DFT results

## Ti<sub>2</sub>YScO<sub>6</sub> (P3m1, no. 156)
PBE results
magnetic moment per atom: 0.20 Bohr magnetons per atom

## MgCdSSe (P3m1, no. 156)
WC results
formation energy from the elements: -0.94 eV per atom

## NiCu (Pmmn, no. 59), under biaxial strain of +0.75% in the (001) plane
MACE-MPA-0 (machine-learned potential) results
E<sub>strain</sub>: 1.054 meV per atom
average of the two in-plane principal stresses (tension taken as positive): 1.954 GPa

## NiAl (P-6m2, no. 187)
PET-OMat-S (machine-learned potential) results
remark: without LO-TO splitting
highest optical phonon frequency at Γ: 362 cm-1

## LaPb<sub>2</sub>NbO<sub>6</sub> (Amm2, no. 38)
PBEsol results
CBM effective mass: 0.55 m0

## NbP (I4<sub>1</sub>md, no. 109), (110) plane strained biaxially by +3%, remaining dimensions unchanged
PBEsol results
remark: without LO-TO splitting
highest optical phonon frequency at Γ: 366 cm-1
experiment: unstrained NbP (non-centrosymmetric body-centred tetragonal (NbAs type), I41md): highest zone-centre phonon = 389.2 cm⁻¹ (single crystal, 300 K, polarized micro-Raman)

## HfTiO<sub>4</sub> (P4/nbm, no. 125)
SevenNet-0 (machine-learned potential) results
atomic volume: 10.5 Å³ per atom

## HfPtS<sub>4</sub> (P2/m, no. 10), (100) plane strained biaxially by +2.4%, remaining dimensions unchanged
GW (G0W0 from LDA) results
remark: doubtful: the step to a band edge, which was taken from another method's bands, may not hold here
calculated band-gap energy: 1.32 eV

## HfTa<sub>3</sub>C<sub>4</sub> (Pm-3m, no. 221)
vdW-DF-cx results
remark: without LO-TO splitting
highest optical phonon frequency at Γ: 671 cm-1

## NbV<sub>3</sub>O<sub>8</sub> (Cmmm, no. 65), shear strain of +3.38% between the [001] and [010] directions
WC results
magnetic moment per atom: 0.33 Bohr magnetons per atom

## ZrSnO<sub>4</sub> (P-4m2, no. 115)
PBE results
formation energy from the elements: -2.45 eV per atom

## LiCuMnF<sub>6</sub> (P4<sub>2</sub>nm, no. 102)
PBE+U results
formation energy from the elements: -2.55 eV per atom

## PtAu (P4/mmm), +1% biaxial strain in the (110) plane
revPBE results
calculated band-gap energy: 0.00 eV
experiment: unstrained Au0.5Pt0.5 (alloy): band gap = 0 eV (metallic, no gap)

## PtIrSi<sub>2</sub> (Pmn2<sub>1</sub>, no. 31), (001) plane strained biaxially by +2%, remaining dimensions unchanged
PBEsol results
mean nearest-neighbor separation: 2.420 Å
shortest Pt–neighbor distance in the first coordination shell: 2.419 Å
largest Pt–ligand distance in the first coordination shell: 3.014 Å

## AlIn<sub>5</sub>N<sub>6</sub> (Cm, no. 8)
PBE results
formation energy from the elements: -0.09 eV per atom

## SiO<sub>2</sub> (P6<sub>2</sub>22, no. 180)
r2SCAN results
remark: doubtful: it includes the strain energy of another functional's geometry
total energy with respect to the P41212 structure: 5.12 meV per atom

## TiNbSi<sub>4</sub> (P2<sub>1</sub>/m, no. 11), in the unit cell of TiVSi<sub>4</sub>
r2SCAN results
mean nearest-neighbor separation: 2.461 Å
average distance from the Nb site to its 10 nearest neighbors: 2.626 Å

## LiNbO3-type MgSiO<sub>3</sub>, -1.5% uniaxial deformation along [0001]
PBE results
mean transverse strain ε<sub>trans</sub>: 0.262 %

## TaMo<sub>3</sub>Se<sub>8</sub>, 2D form
PBEsol+SOC results
density of states within about 0.2 eV of the Fermi energy: 0.413 states/eV per atom

## Ru<sub>2</sub>Al<sub>3</sub> (I4/mmm, no. 139)
r2SCAN results
remark: doubtful: it includes the strain energy of another functional's geometry
formation energy from the elements: -0.77 eV per atom

## Fe3Co5 (Pmm2), +1.6% biaxial strain in the (010) plane
LDA results
remark: doubtful
density of states within about 0.2 eV of the Fermi energy: 1.690 states/eV per atom
spin polarisation near the Fermi level: 21.94 %
max. atomic spin moment m<sub>s</sub>: 1.586 μB

## pyrite-type SnO2 (Pa-3), at 4 GPa
PBE results
lattice parameter a: 5.123 Å
density: 7.444 g cm⁻³
mean nearest-neighbor separation: 2.092 Å
shortest O–neighbor distance in the first coordination shell: 2.092 Å
largest O–ligand distance in the first coordination shell: 2.092 Å
change in cell volume: -1.937 %
experiment: SnO2 (cassiterite, P42/mnm) at ambient pressure: density = 6.99 g/cm³ (gem-quality mineral)

## Cs<sub>3</sub>RbCo<sub>2</sub>O<sub>5</sub> (C2/c, no. 15)
PBE+U results
formation energy from the elements: -1.50 eV per atom

## NaOH (P4/nmm, no. 129)
PBE+D4 results
atomic volume: 11.1 Å³ per atom
experiment: NaOH (P21/m): volume = 10.98 Å³/atom (diffraction)